Simulation summary

| Compound | Symmetry | Case | Method | Work function [eV] | measured |
|---|---|---|---|---|---|
| PtSn₂ | - | slab model of the (111) surface, about 11 Å thick, with In for the outermost Sn | WC | 4.2 | - |
| NTi | - | (0 0 1) surface plane, 10.5 Å film | DFT-PBEsol | 3.0 | NTi (Fm-3m): work function 4.7 eV |
| delta-NW | - | (112̄0) surface plane, 8.6 Å film | DFT-PBE | 4.5 | NW (phase not stated): work function 5 eV (capacitor top electrode material) |
| Heusler Co₂SnTi | Fm3̄m | (1 1 0) surface plane, 8.5 Å film | DFT-PBE | 4.0 | - |
| FeB-type NiY | Pnma | (0 0 1) surface plane, 5.5 Å film | DFT-PBE | 3.0 | - |
| hcp Cu | - | (112̄0) surface plane, 3.8 Å film | DFT-PBE | 4.6 | Cu (fcc, Fm-3m): work function 4.44 eV (He I UPS) |
| MoNbS₄ | C2/m | two-dimensional structure, 1 layer | r2SCAN+rVV10 | 6.2 | - |
| GeMn₂Si | P2₁ | (0 0 1) surface plane, 9.2 Å film | DFT-PBE | 4.2 | - |